Computed values

[PW91] LuScTa₂O₈ in No. 8, -2% axial strain in the [100] direction: direction-averaged hole mass mh (harmonic mean) = 7.646 m_e, ΔE vs. the undeformed cell = 3.284 meV/atom, uniaxial stress σ (positive in tension) = -3.512 GPa
[GGA-PBEsol] Cs₂PbSnBr₆ in No. 123 (remark: doubtful: it includes the strain energy of another functional's geometry): formation energy from the elements = -1.4 eV/atom
[GGA-PBEsol] rock-salt cesium hydride in No. 225 (remark: without LO-TO splitting): highest Γ-point phonon frequency = 402 cm-1
[GGA-PBE] ordered Ta₀.₂₅Nb₀.₇₅Co₂ in No. 160, ε_biax = +1% in the (0001) plane: cell parameter a = 4.799 Å, unit cell dimension c = 23.12 Å, crystal density = 10.06 g cm⁻³, average nearest-neighbor distance = 2.500 Å, shortest Ta–neighbor distance in the first coordination shell = 2.781 Å, maximum first-shell bond length around tantalum = 2.954 Å
[LDA] Ta₂Ru₂Ni₃Si₈ in No. 160: average DOS within approximately ±0.4 eV of the Fermi level = 0.465 states/eV per atom
[GGA-PBEsol] NiZnGe₂ in No. 164: ΘD (elastic) = 317.9 K
[CHGNet 0.3.0 (machine-learned potential)] Mg3Cd in Pm-3m, on the lattice of Mg3Tm: longitudinal wave speed cL in a polycrystal = 3.161 km s⁻¹, isotropic aggregate VS = 1.432 km s⁻¹, ΘD (elastic) = 164.7 K [experimental value: unstrained Mg3Cd (P63/mmc): Debye temperature 290 K]
[PET-OMat-S (machine-learned potential)] Ti₂Si₃C₅ in No. 156: elastic constant C44 = 58.60 GPa, ν (Hill average) = 0.286, longitudinal wave speed cL in a polycrystal = 9.361 km s⁻¹, isotropic aggregate VS = 5.122 km s⁻¹, ΘD (elastic) = 751.5 K
[GGA-PBEsol] Ti₃CN₂ in No. 164 (remark: doubtful: the k-mesh, or the interpolation on it, may be too coarse): average DOS within approximately ±0.2 eV of the Fermi level = 0.390 states/eV per atom
[GGA-PBE] ZrRu₃Si₂Ge₂ in No. 6, in the unit cell of ZrPt₃Si₂Ge₂: average DOS within approximately ±0.2 eV of the Fermi level = 0.610 states/eV per atom
[GGA-PBEsol] LuLaRu₆Si₄ in No. 191 (remark: doubtful): average DOS within approximately ±0.4 eV of the Fermi level = 0.808 states/eV per atom
[LDA] hafnium monosilicide (HfSi) in No. 65: formation energy from the elements = -0.5 eV/atom [experimental value: HfSi (Pnma): formation enthalpy -34 kcal/mol (298 K, listed as formation energy)]
[Stillinger-Weber (force field)] hexagonal cadmium selenide, ε_biax = +1.5% in the (0001) plane: ΔE vs. the undeformed cell = 4.283 meV/atom, mean biaxial stress (tension positive) = 1.625 GPa
[SevenNet-l3i5 (machine-learned potential)] Y₂Sc₂GaN₅ in No. 160: elastic constant C44 = 92.53 GPa, ν (Hill average) = 0.289, longitudinal wave speed cL in a polycrystal = 7.529 km s⁻¹, isotropic aggregate VS = 4.101 km s⁻¹, ΘD (elastic) = 586.7 K
[MACE-MPA-0 (machine-learned potential)] Al3P2As in P3m1: incompressibility = 93 GPa
[r²SCAN] SnV₃Ge₄ in No. 215, in the unit cell of SnSi₃Ge₄: average DOS within approximately ±0.2 eV of the Fermi level = 0.761 states/eV per atom, spin polarization around the Fermi energy = 98.51 %, maximum atom-resolved spin moment = 1.167 μB
[r²SCAN] Ti₂CoCu in No. 123, -1% axial strain in the [100] direction: volume per atom = 13 Å³/atom
[GGA-PBE] Ta2Si2CGe3 in Cmm2 (remark: doubtful: the cell's symmetry or starting geometry may have kept it from a lower structure): average DOS within approximately ±0.4 eV of the Fermi level = 0.456 states/eV per atom
[PBEsol+U] KNaFeF₄ in No. 38, in the unit cell of KNaMnF₄: maximum atom-resolved spin moment = 3.385 μB
[r²SCAN] ScZn₃CrO₆ in No. 160: maximum atom-resolved spin moment = 2.900 μB
[MACE-MPA-0+D3(BJ) (machine-learned potential)] ordered Al₀.₅Ga₀.₅N in No. 156: volume per atom = 11 Å³/atom
[GGA-PBEsol] TiMoN₂ in No. 194, pressurized to 16 GPa: volume per atom = 9 Å³/atom
[HSE] Cs2Ge2Cl3Br3 in P-4m2, on the lattice of Cs2Sn2Cl3Br3: theoretical E_gap = 2.1 eV
[GGA-PBE] InB₂P₃ in No. 146, ε_biax = +1% in the (112̄0) plane: (112̄0) out-of-plane strain = -0.536 %
[MACE-MPA-0 (machine-learned potential)] Cs2InGaSe4 in I-42m (remark: without LO-TO splitting): highest Γ-point phonon frequency = 224 cm-1
[PET-OMAD-S (machine-learned potential)] CdZn3S3Te in P3m1: elastic constant C44 = 18.83 GPa, ν (Hill average) = 0.326, longitudinal wave speed cL in a polycrystal = 4.393 km s⁻¹, isotropic aggregate VS = 2.230 km s⁻¹, ΘD (elastic) = 262.9 K
[r²SCAN] CoNiGe₂ in No. 25, in the unit cell of CoNiSn₂: theoretical E_gap = 0.0 eV
[GGA-PBE] zinc-blende ZnS, -0.8% axial strain in the [001] direction: theoretical E_gap = 2.0 eV [experimental value: unstrained ZnS (β, F-43m): band gap 3.6 eV (0 K)]
[GGA-PBE] polarite (BiPd): average DOS within approximately ±0.4 eV of the Fermi level = 0.469 states/eV per atom
[WC] cobalt aluminide (CoAl) in No. 194: average DOS within approximately ±0.2 eV of the Fermi level = 0.837 states/eV per atom, spin polarization around the Fermi energy = -14.09 %, maximum atom-resolved spin moment = 0.515 μB
[LDA] ZrVN₂ in No. 123 (remark: doubtful: it includes the strain energy of another functional's geometry): formation energy from the elements = -1.9 eV/atom
[r²SCAN] rock-salt lead sulfide: volume per atom = 27 Å³/atom [experimental value: volume 25.91 Å³/atom (150 K, diffraction)]